DFT results

crystal; space group; system; functional; remark; result; experimental value
rhodium dioxide (RhO2); I41/amd; -; BLYP; -; V/N 13 A^3/atom; -
GaBN2; Pmm2; -; DFT-r2SCAN; -; electron effective mass 0.47 m_e; -
α-gallium oxide; R-3c; +2% [0001] uniaxial strain; DFT-PBEsol; -; "m_h* (harmonic average over directions) 1.302 m_e; E_strained − E_unstrained 3.273 meV atom⁻¹; uniaxial stress (tension positive) 5.670 GPa"; -
half-Heusler lithium zinc phosphide; -; -2% isotropic strain within the (001) plane; DFT-PBEsol; -; V/N 15 A^3/atom; unstrained LiZnP (F-43m): volume = 16.08 Å³/atom (diffraction)
ScAlN2; R-3m; -; BLYP; doubtful: it includes the strain energy of another functional's geometry; energy per atom referenced to the Cm atomic arrangement -25.60 meV atom⁻¹; -
Ti2TaAl3; Pmmm; +1% isotropic strain within the (100) plane; DFT-PBEsol; -; "N(E) within ~0.2 eV of E_F 0.660 states/eV per atom; E_strained − E_unstrained 2.576 meV atom⁻¹; mean in-plane stress σ_∥ (positive = tensile) 2.755 GPa"; -
Ag3Cu2NiSn2; Pmm2; -; PET-OMat-S (machine-learned potential); -; softest optical mode frequency at q = 0 (negative if unstable) 29.56 cm⁻¹; -
silicon carbide (SiC); R-3m; -; DFT (LDA); -; "crystallographic density D_x 3.116 g/cm3; average nearest-neighbor distance ⟨d_NN⟩ 1.739 angstrom; a-axis lattice constant 3.057 angstrom; lattice parameter c 15.84 angstrom; average of the 4 shortest interatomic distances from the C site 1.813 angstrom"; SiC (phase not stated): density = 3.21 g/cm³ (platelets)
LiAuF6; R-3; +1.6% biaxial strain in the (0001) plane; DFT (LDA); -; "E_strained − E_unstrained 1.125 meV atom⁻¹; mean in-plane stress σ_∥ (positive = tensile) 1.045 GPa"; -
Cs4Cl3Br; Pmmm; -; MACE-MPA-0 (machine-learned potential); -; heat of formation -2.0 eV/atom; -
LiV4Cr3O12; P1; -; PBE+U; -; "a-axis lattice constant 6.243 angstrom; cell parameter along the b axis 6.542 angstrom; lattice parameter c 6.564 angstrom"; -
CsCuI3; P63/mmc; -; PET-OMat-S (machine-learned potential); -; V/N 39 A^3/atom; -